{"formula": "Al2As3B3Sb2", "sg": "Imm2, #44", "xc": "PBEsol", "DOS near EF (about ±0.2 eV) [states/eV per atom]": 0.219}
{"formula": "Fe-Pd compound Fe3Pd4", "sg": "R3, #146", "xc": "PBEsol", "DOS near EF (about ±0.2 eV) [states/eV per atom]": 0.893, "spin polarisation of the electronic states near the Fermi level [%]": -68.58, "maximum local spin moment [μ_B]": 2.997}
{"formula": "Ti-Mo compound Ti2Mo5", "sg": "I4/mmm, #139", "xc": "PBEsol", "DOS near EF (about ±0.2 eV) [states/eV per atom]": 0.744, "Voigt–Reuss–Hill shear modulus [GPa]": 90.96, "E_Hill [GPa]": 240.0, "stiffness matrix element C11 [GPa]": 396.4, "stiffness matrix element C12 [GPa]": 141.3, "stiffness matrix element C13 [GPa]": 142.1}
{"formula": "Zr2W2N3 (zirconium tungsten nitride)", "sg": "C2/m, #12", "case": "under uniaxial strain of +0.8% in the [100] direction", "xc": "r²SCAN+SOC", "DOS near EF (about ±0.2 eV) [states/eV per atom]": 0.244}
{"formula": "Ru-Pt-Co-Al compound RuPtCoAl3", "sg": "P4mm, #99", "case": "+3% biaxial strain parallel to (001), zero out-of-plane strain", "xc": "PBEsol", "DOS near EF (about ±0.2 eV) [states/eV per atom]": 0.341, "spin polarisation of the electronic states near the Fermi level [%]": 3.68, "maximum local spin moment [μ_B]": 0.395, "strain energy [meV/atom]": 30.23, "average in-plane stress (σxx + σyy)/2 (tensile > 0) [GPa]": 11.90}
{"formula": "Pt-Ni-Ga compound PtNi2Ga", "sg": "I-4m2, #119", "case": "under an applied pressure of 2.5 GPa", "xc": "PBEsol", "DOS near EF (about ±0.2 eV) [states/eV per atom]": 1.241, "⟨vF⟩ [10⁵ m/s]": 2.189}
{"formula": "Li-Pd-Ga-Sn compound Li3PdGa3Sn2", "sg": "P-62m, #189", "xc": "AM05", "remark": "doubtful", "DOS near EF (about ±0.2 eV) [states/eV per atom]": 0.329}
{"formula": "θ-Al2Cu", "sg": "I4/mcm, #140", "case": "-2.25% strain along [100], no Poisson relaxation", "xc": "LDA", "DOS near EF (about ±0.2 eV) [states/eV per atom]": 0.331, "strain energy [meV/atom]": 4.549, "uniaxial stress (tension positive) [GPa]": -4.710}
{"formula": "Ca3LaSe4", "sg": "Cmmm", "xc": "r²SCAN-L", "DOS near EF (about ±0.2 eV) [states/eV per atom]": 0.297}
{"formula": "TiTaCo2Al4", "sg": "Pmm2", "case": "+1.5% biaxial strain in the (010) plane", "xc": "vdW-DF3-opt2", "DOS near EF (about ±0.2 eV) [states/eV per atom]": 0.468}
{"formula": "Ta-Nb compound Ta5Nb4", "sg": "I4/mmm, #139", "xc": "WC", "DOS near EF (about ±0.2 eV) [states/eV per atom]": 1.390}
{"formula": "VZrPtS6 (vanadium zirconium platinum sulfide)", "sg": "P3m1, #156", "xc": "N12", "DOS near EF (about ±0.2 eV) [states/eV per atom]": 0.316, "spin polarisation of the electronic states near the Fermi level [%]": 75.79, "maximum local spin moment [μ_B]": 1.141}
{"formula": "CGe5Si4", "sg": "Imm2, #44", "case": "under an applied pressure of 10 GPa", "xc": "PBEsol", "DOS near EF (about ±0.2 eV) [states/eV per atom]": 0.094}
{"formula": "Sc-Ir-Cd compound ScIr2Cd", "sg": "Fm-3m, #225", "case": "lattice fixed to that of ScIr2In", "xc": "LDA (VWN)", "DOS near EF (about ±0.2 eV) [states/eV per atom]": 0.537, "⟨vF⟩ [10⁵ m/s]": 5.988}
{"formula": "LuNi4Ga2Al", "sg": "R-3m", "case": "-1% biaxial strain in the (10-10) plane", "xc": "HSE06", "DOS near EF (about ±0.2 eV) [states/eV per atom]": 0.347, "strain energy [meV/atom]": 1.676, "average in-plane stress (σxx + σyy)/2 (tensile > 0) [GPa]": -1.837}
{"formula": "Co-Pt compound CoPt", "sg": "Amm2, #38", "xc": "optPBE-vdW", "DOS near EF (about ±0.2 eV) [states/eV per atom]": 0.936, "spin polarisation of the electronic states near the Fermi level [%]": -65.63, "maximum local spin moment [μ_B]": 1.889, "observed": "CoPt (CuAuI type, P4/mmm): ordered moment = 1.6 μB (for Co, atomically ordered)"}
{"formula": "CoGeNi3Si", "sg": "P3m1, #156", "xc": "WC", "DOS near EF (about ±0.2 eV) [states/eV per atom]": 0.578}
{"formula": "D019 Mn3Sn", "case": "under an applied pressure of 2 GPa", "xc": "HSE06", "DOS near EF (about ±0.2 eV) [states/eV per atom]": 0.478, "spin polarisation of the electronic states near the Fermi level [%]": -59.20, "maximum local spin moment [μ_B]": 4.271, "observed": "Mn3Sn (hexagonal, AB-stacked breathing kagome, P63/mmc) at ambient pressure: ordered moment = 3 μB (for Mn, neutron diffraction)"}
{"formula": "Mg-La-Ag-Zn compound MgLa4Ag2Zn", "sg": "R-3m, #166", "case": "under uniaxial strain of +0.5% in the [0001] direction", "xc": "HSE06", "DOS near EF (about ±0.2 eV) [states/eV per atom]": 0.927, "strain energy [meV/atom]": 0.146, "uniaxial stress (tension positive) [GPa]": 0.327}
{"formula": "Ba-Mg-In compound BaMgIn3", "sg": "I-4m2, #119", "case": "under an applied pressure of 2 GPa", "xc": "MN15-L", "DOS near EF (about ±0.2 eV) [states/eV per atom]": 0.321}
{"formula": "Sb3Te4", "sg": "R-3m", "case": "at 1.5 GPa", "xc": "rev-vdW-DF2", "DOS near EF (about ±0.2 eV) [states/eV per atom]": 0.498}
{"formula": "Bi3Se4 (bismuth selenide)", "sg": "R-3m, #166", "case": "under an applied pressure of 0.5 GPa", "xc": "rev-vdW-DF2", "DOS near EF (about ±0.2 eV) [states/eV per atom]": 0.422}
{"formula": "Y-Au-Mg compound Y2AuMg", "sg": "Fm-3m, #225", "case": "(111)-plane biaxial strain: -1%", "xc": "SCAN", "DOS near EF (about ±0.2 eV) [states/eV per atom]": 0.679, "⟨vF⟩ [10⁵ m/s]": 4.158}
{"formula": "BaPbIrGe2 (barium lead iridium germanide)", "sg": "I4mm, #107", "xc": "vdW-DF2", "DOS near EF (about ±0.2 eV) [states/eV per atom]": 0.471}